Calculated properties

compound  space group  case  method  remark  volume [Å³ per atom]  measured
Pt2Cu3Al5  P4/mmm  -  EAM (force field)  doubtful: it relaxed to a cell whose proportions differ from the given one's by over 8%  15.0  -
rock-salt AgCl  Fm-3m  ε_[001] = -0.8%, uniaxial  DFT-PBE  -  22.0  unstrained AgCl (Fm-3m): volume = 21.33 Å³/atom (diffraction)
SrCuNiAs2  I-4m2  (110)-plane biaxial strain: +1.5%  PET-OMat-S (machine-learned potential)  -  18.6  -
ordered PbZr0.5Ti0.5O3  P4/mmm  -  DFT-PBEsol  -  13.1  -
AlSb  -  (001)-plane biaxial strain: +3%  PBE+D3  -  30.7  unstrained AlSb (F-43m): volume = 28.86 Å³/atom (diffraction)
YSc2Al2N5  Immm  -  SevenNet-0 (machine-learned potential)  -  11.2  -
tetragonal TlInTe2  I4/mcm  -  PET-OMat-S (machine-learned potential)  -  34.9  volume = 32.28 Å³/atom (diffraction)
TaNb5C2N4  C2/m  +1.6% biaxial strain in the (010) plane  DFT-r2SCAN  -  11.2  -
HgZn2Te3  P3m1  -  Stillinger-Weber (force field)  -  30.0  -
FePdB2  Amm2  (001)-plane biaxial strain: +2.4%  PET-OMat-S (machine-learned potential)  -  9.4  -
LaBiTi2O6  P4/mmm  -  SevenNet-l3i5 (machine-learned potential)  -  12.4  -
Cs2CuBiBr6  Fm-3m  -  MACE-MPA-0 (machine-learned potential)  -  35.4  -
CrFe3O6  R3  -  PBE+U  -  10.4  -
TaVSe5  Pm  -  DFT-PBEsol  -  28.0  -
Ga5AlP6  P3m1  ε_[1-100] = +0.5%, uniaxial  DFT-PBE  -  20.9  -
LaIr3Si2  P6/mmm  -1% biaxial strain in the (0001) plane  DFT-PBE  -  16.8  -
Pd3Cu  I4/mmm  -  DFT-r2SCAN  -  14.2  -
CuZnAs  F-43m  (001)-plane biaxial strain: +1%  DFT-PBEsol  -  16.4  -
ScAlO3  R32  -  DFT-PBEsol  -  10.0  ScAlO3 (Pnma): volume = 9.30 Å³/atom (293 K, diffraction)
V6BiSb  P-6m2  +1% biaxial strain in the (11-20) plane  PET-MAD-S 1.6 (machine-learned potential)  -  16.0  -
Chevrel-phase BaMo6S8  -  -  DFT-r2SCAN  -  20.0  volume = 19.54 Å³/atom (177 K, diffraction)
Bi2S3  R-3  -  PET-OMat-S (machine-learned potential)  -  30.0  Bi2S3 (Pnma): volume = 24.91 Å³/atom (diffraction)
ordered Ga0.5Al0.5N  Cm  (001)-plane biaxial strain: +1.2%  SevenNet-l3i5 (machine-learned potential)  -  11.3  -
ordered Si0.5Ge0.5  P63/mmc  -  DFT-r2SCAN  -  17.9  -
ordered Ca0.5Sr0.5O  P4/mmm  -  DFT-PBEsol  -  17.3  -
ordered TaSi0.5Ge0.5  Pmmm  -  DFT-PBE  -  16.4  -
fluorite-type Al2Cu  -  -  EAM (force field)  -  15.2  Al2Cu (I4/mcm): volume = 14.96 Å³/atom (diffraction)
Eu3ReC7  Cmcm  -  PBE+U  -  15.3  -
L12-ordered Fe3Pt  -  -  revPBE  -  13.4  volume = 12.97 Å³/atom (diffraction)
ordered InTe0.25Se0.25S0.5  P3m1  (0001)-plane biaxial strain: +1.5%  MACE-MPA-0+D3(BJ) (machine-learned potential)  -  30.4  -
HfSn3O8  I-42m  -  PET-MAD-S 1.6 (machine-learned potential)  -  11.4  -
ordered Rb0.5Li0.5PbCl3  P4/mmm  under 3 GPa  SevenNet-0 (machine-learned potential)  -  32.3  -